Na3 S4 Ta1 [P$\bar{4}$3m]; SOGGA; static ε$_r$ 3
Ba1 O5 Sr4 [I4/mmm]; r2SCAN+D4; static ε$_r$ 26
M'-YTaO$_4$, -1.5% biaxial strain parallel to (010); DFT (PBEsol); static ε$_r$ 16
LiC2S2 [C2/m]; DFT (r2SCAN); static ε$_r$ 9
Ba1 Br1 I1 [P4/nmm]; DFT (PBEsol); static ε$_r$ 11; vs experiment: Ba1 Br1 I1 (orthorhombic, Pnma): static permittivity = 9.93 (capacitance measurement)
Ag1 O2 Sr1 [C2/m]; DFT (PBEsol) (remark: doubtful); static ε$_r$ 19
Sr3As2 [P-3m1]; DFT (r2SCAN) (remark: doubtful: it relaxed to a cell whose proportions differ from the given one's by over 8%); static ε$_r$ 15
Cs2RbRhF6 [R-3], +2.25% shear strain between [11-20] and [0001]; DFT (r2SCAN) (remark: doubtful: this method may have relaxed the cell to another structure than the given one); static ε$_r$ 7
Ga1 P1 S1 Se3 [P1], +1.5% equibiaxial strain in (001), other strain components zero; DFT (r2SCAN); static ε$_r$ 9
In1 S1 [Pnnm]; DFT (r2SCAN); static ε$_r$ 14
O3 Sn1 Sr1 [Imma], [010], [100] shear strain component = +1.5%; DFT (PBEsol); static ε$_r$ 20; vs experiment: unstrained O3 Sn1 Sr1 (Pnma): static permittivity = 12 (ceramic)
Br2 Cl1 I1 K4 [I$\bar{4}$], +1.5% biaxial strain parallel to (001); DFT (PBEsol); static ε$_r$ 4